DFT results

At the HSE06 level, HgSe3Te3Zn5 (space group P3m1) shows a cell length a of 4.240 Å and a lattice constant c of 20.87 Å.
At the BEEF-vdW level, the (11-20) surface of YAlCO (space group P63mc) (3.4 Å film) (remark: doubtful: it includes the strain energy of another functional's geometry) shows a surface energy γ of 1.4 J m-2.
According to PBEsol, BaO3PtSr (space group C2/m) (remark: without LO-TO splitting) has an ω_max(Γ) of 621 cm-1.
At the r²SCAN level, a neutral Ir vacancy in HgIr2O6 (space group P-31m) (27-atom cell) (remark: doubtful: two programs disagree under PBEsol) shows a net μ_spin per cell of 1.724 Bohr magnetons.
At the HSE06 level, the (11-20) facet of KO3Ta (space group R-3) (8.1 Å film) shows a calculated E_g (direct) of 5.856 eV. In the lab, bulk KO3Ta (Pm-3m) shows a smallest direct gap of 4.35 eV (single crystal, spectroscopic ellipsometry).
According to HSE06+D3(BJ), Te2V3 (space group I4/mmm) (remark: doubtful: it includes the strain energy of another functional's geometry) has a formation energy from the elements of -0.3 eV/atom.
According to SevenNet-0+D3(BJ) (machine-learned potential), the (10-10) facet of NiAs-type BaO (16.2 Å film) has a surface energy γ of 0.7 J m-2.
According to rev-vdW-DF2, BiClSe (space group Pnma) has an average volume per atom of 28 Å^3/atom.
At the HSE06 level, substitutional Ni on the Al site in A15 AlNb3 (1 in 8) (remark: doubtful: it includes the strain energy of another functional's geometry) shows a substitution energy E_sub of 0.8 eV.
According to r2SCAN+rVV10, a neutral Ni-on-Mn antisite in AlMnNiRu (space group F-43m) (32-atom cell, from the pure elements) has a ΔE_f of 0.8 eV.
According to HSE06, C2P2Ti3V (space group P3m1) has an electronic density of states near the Fermi level (within about 0.2 eV) of 0.318 states/eV per atom.
At the r²SCAN level, the (110) facet of GaSc2Zn (space group Fm-3m) (9.3 Å film) shows a WF of 3.9 eV.
At the PBEsol level, P substituting for Te in SrAgTeF (space group P4/nmm) (1 in 8) (remark: doubtful) shows a net μ_spin per cell of 0.329 Bohr magnetons and a max. atomic spin moment m_s of 0.075 Bohr magnetons.
At the mTASK level, a neutral Cu-on-Ag antisite in CaAgCu4 (space group F-43m) (24-atom cell) shows an electronic density of states near the Fermi level (within about 0.4 eV) of 0.356 states/eV per atom.
At the PBEsol level, CoMoNb2 (space group Fm-3m) shows a cell length a of 6.239 Å.
At the HSE06 level, the (110) facet of Ru5YZr4 (space group P4/mmm) (6.9 Å film) (remark: doubtful: it includes the strain energy of another functional's geometry) shows a surface energy γ of 2.4 J m-2.
At the HSE06 level, Cu3FeS4 (space group I-42m) shows a max. atomic spin moment m_s of 3.520 Bohr magnetons.
According to SevenNet-0 (machine-learned potential), the (010) facet of Co3Ga2Mn (space group Cmmm) (11.9 Å film) has a surface energy γ of 1.3 J m-2.
According to HSE06, Ga2MgTe4 (space group I-42m) has a cell length a of 5.984 Å, a lattice constant c of 12.65 Å, a mass per unit volume of 4.943 g/cm3, a mean nearest-neighbor separation of 2.672 Å and a shortest interatomic distance d_min of 2.653 Å.
At the HISS+SOC level, a (11-20)-oriented film of Au2Ga2ScY (about 9 Å thick, with Ag for the outermost Au) shows a WF of 4.2 eV.
According to SG4, Nb2NiPt (space group C2/m) (remark: doubtful: it includes the strain energy of another functional's geometry) has a ΔH_mix relative to NbPt (Pmma) and NbNi (Pmma) of 17.05 meV atom⁻¹.
At the optB88-vdW level, a neutral Ta-on-Ti antisite in TiTaNb2C3 (space group R3m) (28-atom cell) shows an electronic density of states near the Fermi level (within about 0.4 eV) of 0.464 states/eV per atom.
According to r²SCAN, substitutional Cl on the O site (site 3 of 5) in O6Pb2ScTa (space group Pmm2) (8.33% Cl) has a cell length a of 4.017 Å, a lattice constant b of 7.974 Å, a lattice constant c of 4.819 Å, a doped-site bond distance d_avg, averaged over the 2 nearest neighbours of 2.737 Å and a lattice volume change on a per-atom basis of 11.75 %.
At the HSE06 level, AlTaY (space group P4/nmm) shows an electronic density of states near the Fermi level (within about 0.4 eV) of 0.561 states/eV per atom.